Simulation summary

Ge1 Mg1 Sb2 in No. 166 | DFT (r2SCAN) | volume per atom: 24.9 A^3/atom
GeSi2N4 in P21/m, +1.6% uniaxial strain along [001] | DFT (PBE) | volume per atom: 11.4 A^3/atom
BaSrHfTiO6 in F-43m | DFT (r2SCAN) | volume per atom: 13.3 A^3/atom
indium niobate (InNbO4) in No. 65 | SevenNet-l3i5 (machine-learned potential) | volume per atom: 12.9 A^3/atom; vs measured: InNbO4 (P2/c): volume 11.96 Å³/atom (diffraction)
ordered Mg0.5Zn0.5O in No. 156, P3m1-ordered, unlike-pair fraction 50% | SevenNet-l3i5+D3(BJ) (machine-learned potential) | volume per atom: 12.0 A^3/atom
AlPN2 in P-6m2 | PBEsol+D3(BJ) | volume per atom: 11.8 A^3/atom
Li2AuSb in F-43m | PET-MAD-S 1.6 (machine-learned potential) | volume per atom: 17.5 A^3/atom; vs measured: volume 16.71 Å³/atom (diffraction)
Ag1 Bi1 Li2 in No. 225 | DFT (PBEsol) | volume per atom: 18.1 A^3/atom; vs measured: Ag1 Bi1 Li2 (F-43m): volume 19.10 Å³/atom (diffraction)
selenium (Se) in No. 152, (0001) in-plane biaxial strain of +2% | vdW-DF2 | volume per atom: 32.0 A^3/atom; vs measured: unstrained Se (P3121): volume 26.10 Å³/atom (diffraction)
ordered CoGe0.5Si0.5 in No. 4 | DFT (PBEsol) | volume per atom: 11.3 A^3/atom
ordered Sn0.5Ge0.25Si0.25O2 in No. 47, uniaxially strained by -1.6% along [100] | MACE-MPA-0 (machine-learned potential) | volume per atom: 10.8 A^3/atom
N1 Nb4 in No. 221 | SevenNet-0 (machine-learned potential) | volume per atom: 16.3 A^3/atom